At the LDA level, ordered TiSi0.5Ge0.5 [No. 187] (biaxial ε∥ = -2.4%, (0001) plane) shows a volume of 16.2 Å3/atom.
At the LDA level, Al2SeS [P63mc] shows a volume of 22.4 Å3/atom.
At the MACE-MPA-0 (machine-learned potential) level, K3W4O12 [Im-3m] (at 12 GPa) shows a volume of 12.5 Å3/atom.
At the r²SCAN level, Ni3HgC [No. 221] shows a volume of 11.4 Å3/atom.
As measured, BAs (F-43m) has a volume of 13.63 Å³/atom (diffraction). According to GFN1-xTB (tight binding), cubic boron arsenide has a volume of 13.1 Å3/atom.
When Nb (Im-3m) at ambient pressure is measured, the volume is 18.07 Å³/atom (diffraction). According to PBEsol, bcc niobium metal (pressurized to 6 GPa) has a volume of 17.0 Å3/atom.
As measured, Zn (P63/mmc) at ambient pressure has a volume of 15.21 Å³/atom (diffraction). According to PBEsol, hcp zinc (pressurized to 4 GPa) has a volume of 13.6 Å3/atom.
At the GFN1-xTB (tight binding) level, In5AlN6 [No. 146] shows a volume of 16.5 Å3/atom.
When CaCd2Sb2 (P-3m1) is measured, the volume is 28.44 Å³/atom (diffraction). At the PBE level, CaCd2Sb2 [No. 164] shows a volume of 29.5 Å3/atom.
According to PBE, GeSiO4 [Cc] (-2.4% biaxial strain in the (001) plane) has a volume of 15.5 Å3/atom.
At the PBE level, TiNiSi2 [P4/mmm] shows a volume of 12.9 Å3/atom.
According to PBEsol, ordered Cd0.5Zn0.5Te [No. 156] has a volume of 31.1 Å3/atom.
At the PET-OMat-S (machine-learned potential) level, WMo [Cmmm] shows a volume of 16.0 Å3/atom.
At the r2SCAN+D3(BJ) level, ordered W0.5Mo0.5S2 [No. 187] (uniaxial strain ∥ [0001]: +1.5%) shows a volume of 18.2 Å3/atom.
At the GFN1-xTB (tight binding) level, ordered Ge0.875Sn0.125 [No. 156] (biaxial ε∥ = +3%, (0001) plane) shows a volume of 26.2 Å3/atom.
Experiment gives GeS (Pnma) a volume of 20.54 Å³/atom (diffraction). According to r²SCAN, germanium monosulfide [No. 186] has a volume of 25.3 Å3/atom.
According to PET-OMat-S (machine-learned potential), SiCoGe [No. 189] has a volume of 13.9 Å3/atom.
In experiments on CuGaSe2 (I-42d), the volume is 21.76 Å³/atom (293 K, diffraction). At the PBE level, copper gallium selenide [No. 156] shows a volume of 23.0 Å3/atom.
According to GFN1-xTB (tight binding), ordered W0.25Mo0.75Se2 [No. 25] (biaxial ε∥ = -3.6%, (010) plane) (remark: doubtful: it relaxed to a cell whose proportions differ from the given one's by over 8%) has a volume of 18.5 Å3/atom.
At the MACE-MPA-0 (machine-learned potential) level, MnFeNi6 [No. 225] (biaxial ε∥ = -1.5%, (001) plane) shows a volume of 11.1 Å3/atom.
According to PET-OMat-S (machine-learned potential), ThRu2Ge2 [No. 139] has a volume of 18.5 Å3/atom.
Experimentally, SiO2 (P213) has a volume of 15.29 Å³/atom (diffraction). At the non-SCC DFTB (tight binding) level, silicon dioxide [No. 198] shows a volume of 14.1 Å3/atom.
In the lab, ZnS (P63mc) shows a volume of 19.81 Å³/atom (diffraction). According to SevenNet-0 (machine-learned potential), wurtzite ZnS [P63mc] has a volume of 20.3 Å3/atom.
According to PBEsol, Ba2HfRuO6 [No. 225] (uniaxial strain ∥ [001]: +0.75%) has a volume of 13.4 Å3/atom.